Compound & Symmetry & Theory & Mean atomic volume [Å^3/atom] & experiment \\
\hline
Au4 Ca3 Ga7 & Immm & r2SCAN & 19.5 & - \\
α-zinc molybdenum oxide & - & HSE06 & 14.6 & volume 14.27 Å³/atom (diffraction) \\
Er2C2Se & C2/c & r2SCAN & 17.5 & - \\
ordered SrSe0.25S0.75 & C2/m & r2SCAN+rVV10 & 28.0 & - \\
ordered Rb0.75Na0.25NbP2O8 & P1 & HSE06 & 16.4 & - \\
Cr1 Ni27 Si26 & Pm-3m & r2SCAN & 11.0 & - \\
Ag2 Hg1 S1 Se3 Si1 & Cm & HSE06+D3 & 23.8 & - \\
Ru2Sn & Pnma & r2SCAN & 15.7 & - \\
Ag1 Se1 Te1 & P2/c & r2SCAN+rVV10 & 25.7 & - \\
Dy1 Sn1 Zn1 & P6_3/mmc & r2SCAN & 22.9 & - \\
ThCr2Si2-type LaCo2Si2 & - & r2SCAN & 16.2 & volume 16.27 Å³/atom (diffraction) \\
ordered Hf3Ge0.125Si0.875O8 & P-42m & r2SCAN & 10.6 & - \\
O14 Pb1 Ti3 Y4 & R-3m & r2SCAN & 12.2 & - \\
Cr1 Mo1 O4 & Cmmm & r2SCAN & 10.4 & - \\
BIT & Cc & HSE06 & 12.9 & Bi4Ti3O12 (Fmmm): volume 12.97 Å³/atom (diffraction) \\
In1 Nb1 O3 & C2/m & r2SCAN & 16.9 & - \\
N4 Sc1 Zr5 & C2/m & PBEsol & 14.1 & - \\
Ga1 O6 Ta1 Ti1 & P4_2nm & HSE06 & 10.6 & - \\
Li7TaO6 & R3 & r2SCAN & 9.1 & - \\
Ba8 Ca8 Cr1 F56 Mo7 & P1 & r2SCAN+U & 15.0 & - \\
Ge1 Mg8 Te12 Zn3 & P1 & r2SCAN+rVV10 & 32.3 & - \\
ordered CaLaFeSn0.875Si0.125O6 & P1 & r2SCAN+U & 12.2 & - \\
Na4MgF6 & R-3c & r2SCAN & 12.1 & - \\
BaCaSi & Pnma & r2SCAN & 33.1 & - \\